First-principles data

zinc-blende BeTe was studied in HSE06+D3, where its ε$_{s}$ equals 8.
Ti$_{3}$AlC$_{2}$ [P6$_{3}$/mmc, #194] was studied in PBE+D3 (remark: without LO-TO splitting), where its top zone-centre optical mode equals 677 1/cm. Measurements on it find a highest zone-centre phonon of 663 cm⁻¹ (by Raman scattering).
Within r2SCAN+D4, buetschliite (K$_{2}$Ca(CO$_{3}$)$_{2}$) is found to have a lattice parameter a of 5.372 angstrom and a length of lattice vector c of 17.880 angstrom. Measurements on it find a = 5.38, c = 18.12 Å (bütschliite).
MnP-type PdGe [Pnma] was studied in DFT (r2SCAN), where its lattice parameter a equals 5.783 angstrom, its lattice parameter b equals 3.562 angstrom and its length of lattice vector c equals 6.268 angstrom. In the lab, PdGe (Pnma) shows a = 5.782, b = 3.481, c = 6.259 Å (on the paper's own axes).
Within G₀W₀@HSE06, BaHgSe$_{2}$ [Pmc2$_{1}$, #26] (on the r2SCAN+rVV10 structure) is found to have a theoretical band gap of 2.0 eV. Experimentally, BaHgSe2 (Pmc21) has a band gap of 1.56 eV (optical diffuse reflectance spectroscopy).
Within SCAN, Y$_{2}$Mo$_{4}$O$_{15}$ [P2$_{1}$/c, #14] is found to have a ΔE$_{f}$ of -2.6 eV/atom.
B2 PdAl [Pm-3m] was studied in vdW-DF3-opt2, where its ΔE$_{f}$ equals -0.9 eV/atom. Measurements on PdAl (phase not stated) find a formation enthalpy of -180 kJ/mol, or -0.95 eV/atom.
Within B3LYP, cadmium thiogallate (CdGa$_{2}$S$_{4}$) is found to have a theoretical min. direct gap of 3.27 eV. In the lab, it shows a smallest direct gap of 3.25 eV (thiogallate, 300 K, forbidden transition, optical).
spinel MgCr$_{2}$O$_{4}$ was studied in LAK, where its lattice parameter a equals 8.397 angstrom. Experiment gives it a = 8.328 Å (X-ray powder diffraction).
Within DFT (PBEsol), chalcopyrite CdGeP$_{2}$ is found to have a length of lattice vector c of 10.836 angstrom. In the lab, CdGeP2 (I-42d) shows a = 5.741, c = 10.775 Å (chalcopyrite, 298 K).
Within BLYP, Ti$_{4}$O$_{7}$ [P$\bar{1}$, #2] is found to have a magnetic moment of 0.1 Bohr magnetons per atom.
CaCu5-type LaNi$_{5}$ was studied in revTPSS, where its ΔE$_{f}$ equals -0.2 eV/atom. Experiment gives it a formation enthalpy of -158.9 kJ/mol, or -0.2745 eV/atom (298 K).